TiAg2Au (Fmmm)
functional: HSE03
remark: doubtful
cell volume per atom: 18 Å³ per atom

Pd5Si (R32)
functional: SCAN+rVV10
cell volume per atom: 14 Å³ per atom

RbNaTeBr4Cl2 (C2)
functional: LDA
cell volume per atom: 33 Å³ per atom

BeSe (P4/nmm), +0.5% uniaxial strain along [100]
functional: r2SCAN+D3(BJ)
cell volume per atom: 18 Å³ per atom

palladium silicide (Pd2Si) (P4/nmm)
functional: MS1
cell volume per atom: 14 Å³ per atom
experimental value: Pd2Si (P-62m): volume 13.94 Å³/atom (diffraction)

CuIn2BiSe2 (I-4m2)
functional: PBEsol
cell volume per atom: 28 Å³ per atom

CuAu-I ordered InGaAs2 (P-4m2)
functional: HSE06
cell volume per atom: 26 Å³ per atom

YZrNi4Al2 (P-6m2)
functional: r2SCAN
cell volume per atom: 15 Å³ per atom